[SevenNet-l3i5 (machine-learned potential)] CuTi₂C (P6₃/mmc): elastic stiffness coefficient c44 = 67.27 GPa, polycrystalline Poisson's ratio ν (Hill average) = 0.292, polycrystalline longitudinal elastic wave velocity vl = 6.290 km s⁻¹, aggregate shear-wave velocity VS = 3.411 km s⁻¹, Debye temperature ΘD from the average sound velocity = 481.6 K
[DFT-r2SCAN] InAlPSb (Pmm2), -3% biaxial strain in the (001) plane: distance from phosphorus to the furthest atom in its first coordination sphere = 2.566 Å, perpendicular strain ε⊥ along the (001) normal = 2.981 %
[r²SCAN+rVV10] Ca₂TeI₂ (R-3m): volumetric mass density = 4.154 g/cm3, average nearest-neighbor distance ⟨dNN⟩ = 3.137 Å, a = 4.478 Å, c-axis length = 31.88 Å, ⟨d⟩ from the Ca site to its 6 NNs = 3.151 Å
[optB88-vdW] CuAu₃ (I4/mmm): electronic density of states near the Fermi level (within about 0.2 eV) = 0.288 states/eV per atom, average Fermi velocity = 11.25 10⁵ m/s
[DFT-HSE06] epsilon-Ti₂N: theoretical band gap = 0.00 eV
[r²SCAN+SOC] Ga₃ZnPt₄Ge₄ (P-43m): formation energy from the elements = -0.45 eV atom⁻¹
[DFT (LDA)] Ba3SnTe4 (Pm-3m) (remark: doubtful): directional harmonic mean hole mass ⟨1/mh*⟩⁻¹ = 0.134 m0
[DFT-r2SCAN] SnCaKRbO₄ (P2/m), +3% equibiaxial strain in (001) (remark: without LO-TO splitting): highest Γ-point phonon frequency = 514 1/cm
[DFT-r2SCAN] Cs2SrPb2Se4 (C2/m): a = 19.09 Å, unit cell dimension b = 4.357 Å, c-axis length = 9.075 Å, volumetric mass density = 5.388 g/cm3, average nearest-neighbor distance ⟨dNN⟩ = 2.994 Å, ∠(a, c) of the conventional cell = 117.7 degrees
[DFT-PBEsol] AlGa₃PAs₃ (Pmm2), +3% equibiaxial strain in (001) (remark: without LO-TO splitting): highest Γ-point phonon frequency = 396 1/cm
[DFT-PBEsol] GeHfO₃ (R3m): formation energy from the elements = -2.59 eV atom⁻¹
[PBEsol+U] ZnCaSi (P6₃/mmc): volume per atom = 20.4 Å³/atom
[DFT-r2SCAN] TaPt (Pmma), +2% uniaxial strain along [001] (remark: without LO-TO splitting): highest Γ-point phonon frequency = 179 1/cm
[DFT-HSE06] AuPt₂ (I4/mmm), in the Pt₂Pd lattice: theoretical band gap = 0.00 eV
[DFT-PBEsol] BaO2 (Cmcm), -1.2% uniaxial strain along [010] (remark: without LO-TO splitting): highest Γ-point phonon frequency = 892 1/cm; vs experimental value: unstrained BaO2 (I4/mmm): highest zone-centre phonon 843 cm⁻¹ (powder, Raman)
[DFT-PBEsol] In₂Bi₂SO₅ (P1): directional harmonic mean hole mass ⟨1/mh*⟩⁻¹ = 1.126 m0, Voigt–Reuss–Hill shear modulus = 29.97 GPa, polycrystalline Young's modulus (Hill) = 80.51 GPa, highest Gamma-point phonon wavenumber of the calculated cell = 542.5 1/cm, mixing enthalpy with respect to R-3 BiInO₃ and R-3 BiInS₃ = 48.23 meV atom⁻¹, polycrystalline Poisson's ratio ν (Hill average) = 0.343
[DFT-r2SCAN] Al₃GaP₂Sb₂ (Cm): directional harmonic mean hole mass ⟨1/mh*⟩⁻¹ = 0.232 m0
[PBEsol+D3] BSi₂As (I-42d), +1.5% equibiaxial strain in (001) (remark: without LO-TO splitting): highest Γ-point phonon frequency = 745 1/cm
[DFT (LDA)] C54 TiGe₂ (Fddd), +1% equibiaxial strain in (100) (remark: without LO-TO splitting): highest Γ-point phonon frequency = 308 1/cm
[PET-OMat-S (machine-learned potential)] Ga₂PdCaSi (Imm2): volume per atom = 18.7 Å³/atom
[PET-OMAD-S (machine-learned potential)] Bi₄Al₃In (Cm), in the InAl₃Sb₄ lattice (remark: without LO-TO splitting): highest Γ-point phonon frequency = 323 1/cm
[DFT-HSE06] Si3As4 (Fd-3m): electronic density of states near the Fermi level (within about 0.4 eV) = 0.340 states/eV per atom
[DFT-PBEsol] Cu (Fm-3m), -1% uniaxial strain along [110]: bulk resistivity at room temperature = 1.6 μΩ·cm; vs experimental value: unstrained Cu (Fm-3m): resistivity 1.678 μΩ cm (polycrystal, 293 K, handbook value)
[DFT-PBEsol] Ti2ZnSn (I4/mmm): lowest zone-center optical phonon frequency (negative if imaginary) = 153.1 1/cm, 300 K lattice-scattering resistivity in the basal plane = 16.14 μΩ·cm, 300 K lattice-scattering resistivity along c = 35.28 μΩ·cm, λep = 0.286, electronic mean free path ℓ at 300 K = 6.531 nm